According to PBEsol, ScTlTe$_{2}$ [No. 123] (remark: without LO-TO splitting) has a highest Γ-point phonon frequency of 105 cm⁻¹.
According to r²SCAN+rVV10, AlScCu$_{2}$O$_{4}$ [No. 164] (remark: without LO-TO splitting) has a highest Γ-point phonon frequency of 778 cm⁻¹.
According to PBEsol, β-HgS (remark: without LO-TO splitting) has a highest Γ-point phonon frequency of 171 cm⁻¹. In the lab, HgS (F-43m) shows a highest zone-centre phonon of 177 cm⁻¹ (film, optical spectra).
At the PET-OMat-S (machine-learned potential) level, CoMoSi$_{4}$ [No. 166] (remark: without LO-TO splitting) shows a highest Γ-point phonon frequency of 405 cm⁻¹.
According to r²SCAN, zinc-blende AlP (remark: without LO-TO splitting) has a highest Γ-point phonon frequency of 439 cm⁻¹. In the lab, AlP (F-43m) shows a zone-centre TO phonon of 13.2 THz, or 440.3 cm⁻¹.
At the GFN1-xTB (tight binding) level, ordered Ge$_{0.625}$Si$_{0.375}$ [No. 156] (+1% (0001) biaxial strain) (remark: without LO-TO splitting) shows a highest Γ-point phonon frequency of 320 cm⁻¹.
At the PBEsol level, alpha-Ta2C [P-3m1] (+2% biaxial strain in the (0001) plane) (remark: without LO-TO splitting) shows a highest Γ-point phonon frequency of 640 cm⁻¹.
According to PBEsol, Mo$_{2}$GaLiO$_{8}$ [No. 2] (-2.4% (010) biaxial strain) (remark: without LO-TO splitting) has a highest Γ-point phonon frequency of 980 cm⁻¹.
At the AM05 level, BaB6 [Pm-3m] (+1.5% biaxial strain in the (111) plane) (remark: without LO-TO splitting) shows a highest Γ-point phonon frequency of 1106 cm⁻¹.
According to PET-OMat-S (machine-learned potential), Cd2Co3O5 [I-4m2] (remark: without LO-TO splitting) has a highest Γ-point phonon frequency of 497 cm⁻¹.
At the PBE level, InSb-I (remark: without LO-TO splitting) shows a highest Γ-point phonon frequency of 165 cm⁻¹. Experiment gives it a highest zone-centre phonon of 179.5 cm⁻¹ (300 K, THz-TDS and far-FTIR reflectivity).
At the PBE level, ordered Cd$_{0.75}$Zn$_{0.25}$Se [No. 156] (remark: without LO-TO splitting) shows a highest Γ-point phonon frequency of 209 cm⁻¹.
At the PBEsol level, LiSrGaP2 [I-4m2] (remark: without LO-TO splitting) shows a highest Γ-point phonon frequency of 442 cm⁻¹.
At the LDA level, BiTeCl [No. 186] (remark: without LO-TO splitting) shows a highest Γ-point phonon frequency of 200 cm⁻¹.
At the PET-MAD-S 1.6 (machine-learned potential) level, ordered PbS$_{0.5}$Se$_{0.5}$ [No. 166] (+0.5% (0001) biaxial strain) (remark: without LO-TO splitting) shows a highest Γ-point phonon frequency of 188 cm⁻¹.
According to PBEsol, a sheet of PbSe (remark: without LO-TO splitting) has a highest Γ-point phonon frequency of 202 cm⁻¹.
At the PBEsol level, NiPd3 [Pm-3m] (remark: without LO-TO splitting) shows a highest Γ-point phonon frequency of 242 cm⁻¹.
At the PET-OMat-S (machine-learned potential) level, CsCl-type CdLa [Pm-3m] (remark: without LO-TO splitting) shows a highest Γ-point phonon frequency of 97 cm⁻¹.
At the PBEsol level, TiSrO$_{3}$ [No. 38] (remark: without LO-TO splitting) shows a highest Γ-point phonon frequency of 544 cm⁻¹. Experiment gives TiSrO3 (cubic perovskite, Pm-3m) a highest zone-centre phonon of 546.1 cm⁻¹ (single crystal, 300 K, FTIR reflectivity).
According to PBEsol, rock-salt ZrP (5 GPa) (remark: without LO-TO splitting) has a highest Γ-point phonon frequency of 354 cm⁻¹.
According to PET-OMat-S (machine-learned potential), hcp Rh [P63/mmc] (at 6 GPa) (remark: without LO-TO splitting) has a highest Γ-point phonon frequency of 249 cm⁻¹.
According to PBE, LuF$_{3}$ [No. 164] (+1.2% (0001) biaxial strain) (remark: without LO-TO splitting) has a highest Γ-point phonon frequency of 433 cm⁻¹. Measurements on unstrained LuF3 (Pnma) find a highest zone-centre phonon of 528 cm⁻¹ (295 K, polarized Raman).
According to PET-OMat-S (machine-learned potential), Nb$_{2}$TaC$_{3}$ [No. 10] (remark: without LO-TO splitting) has a highest Γ-point phonon frequency of 616 cm⁻¹.
At the SevenNet-l3i5+D3(BJ) (machine-learned potential) level, InBNP [R3m] (remark: without LO-TO splitting) shows a highest Γ-point phonon frequency of 1009 cm⁻¹.
According to PET-OMat-S (machine-learned potential), Ga$_{2}$Cd$_{3}$Pt$_{3}$ [No. 6] (remark: without LO-TO splitting) has a highest Γ-point phonon frequency of 225 cm⁻¹.
At the PET-OMAD-S (machine-learned potential) level, Pb$_{2}$NCl [No. 166] (remark: without LO-TO splitting) shows a highest Γ-point phonon frequency of 351 cm⁻¹.
At the r²SCAN+rVV10 level, In3GaSe3S [P3m1] (remark: without LO-TO splitting) shows a highest Γ-point phonon frequency of 284 cm⁻¹.
According to PBE, cubic PbCsF$_{3}$ (-0.75% (001) biaxial strain) (remark: doubtful; without LO-TO splitting) has a highest Γ-point phonon frequency of 172 cm⁻¹.
According to PBE+D3, MgHgBr4 [P-4m2] (remark: without LO-TO splitting) has a highest Γ-point phonon frequency of 340 cm⁻¹.
According to PET-OMat-S (machine-learned potential), Co2VSi [Fm-3m] (on the lattice of Co2FeSi) (remark: without LO-TO splitting) has a highest Γ-point phonon frequency of 325 cm⁻¹.
According to Stillinger-Weber (force field), ordered Cd$_{0.5}$Zn$_{0.5}$S$_{0.5}$Se$_{0.5}$ [No. 25] (+2.25% (100) biaxial strain, out-of-plane dimension fixed) (remark: without LO-TO splitting) has a highest Γ-point phonon frequency of 415 cm⁻¹.
According to LDA, Al$_{3}$PAs$_{2}$ [No. 119] (remark: without LO-TO splitting) has a highest Γ-point phonon frequency of 428 cm⁻¹.